Calculations on tin hafnium rhenium sulfide (SnHfReS6) (space group #156) with TPSS yield a magnetic moment per atom of 0.1 Bohr magnetons per atom.
With DFT-r2SCAN, we obtain for magnesium scandium silicide (MgScSi6) (space group #123) (in the MgScGa6 lattice) a compression modulus of 54 GPa.
With DFT-HSE06, we obtain for Y5SiS4 (space group #87) a computed electronic band gap of 0.0 eV.
Calculations on a 2D form of niobium sulfide (NbS2) (uniaxial strain of -1% in the sheet plane, transverse to the shortest primitive vector) with WC yield an average DOS within approximately ±0.2 eV of the Fermi level of 0.614 states/eV per atom, a ΔE vs. the undeformed cell of 0.819 meV/atom and a σ2D (uniaxial, tensile positive) of -0.899 N/m.
With mBEEF, we obtain for intermetallic RhNi3Al4 (space group #123) an enthalpy of formation of -0.9 eV/atom.
Calculations on barium tantalum oxide (BaTaO3) (space group #221) with DFT (LDA) (remark: doubtful: it includes the strain energy of another functional's geometry) yield an enthalpy of formation of -3.4 eV/atom.
Calculations on In4Al3NAs6 (space group #160) ((0001) in-plane biaxial strain of +4.5%) with DFT-PBEsol yield a mean atomic volume of 25 Å^3/atom.
Calculations on Rb2SI4 (space group I4/mmm) (on the lattice of Rb2SBr4) with AM05 yield a computed electronic band gap of 1.0 eV.
With DFT-r2SCAN, we obtain for uranium copper phosphide (UCuP2) (space group #129) an enthalpy of formation of -0.8 eV/atom.
Calculations on lutetium gallium chloride (LuGaCl6) (space group #5) with PET-MAD-S 1.6+D3(BJ) (machine-learned potential) yield an enthalpy of formation of -2.0 eV/atom.
Calculations on ilmenite-type ZnSnO3 (space group R-3) with M05-2X yield a computed electronic band gap of 7.0 eV. When ZnSnO3 (R-3) is measured, the optical gap is 3.7 eV (at an unstated temperature, by optical absorption).
With r²SCAN+rVV10, we obtain for AlBNSb (space group #156) a mean atomic volume of 15 Å^3/atom.
Calculations on intermetallic NiFe (space group #131) (starting from the P42/mmc structure) with DFT-PBEsol yield a mean atomic volume of 11 Å^3/atom. As measured, NiFe (P4/mmm) has a volume of 11.49 Å³/atom (diffraction).
Calculations on MgSnGeO5 (space group #15) with DFT-HSE06 yield a computed min. direct gap of 3.921 eV.
Calculations on CaFeSn (space group P4/nmm) with PET-OMat-S (machine-learned potential) yield an enthalpy of formation of -0.2 eV/atom.
With DFT-r2SCAN, we obtain for MgScPt4Ge2 (space group Amm2) a density ρ of 12.55 g/cc, an average distance from each atom to its closest neighbor of 2.587 angstrom, a unit cell dimension a of 7.121 angstrom, a unit-cell edge length b of 3.538 angstrom, a unit-cell edge length c of 10.45 angstrom and an average distance from the Ge site to the atoms in its nearest-neighbour shell of 2.620 angstrom.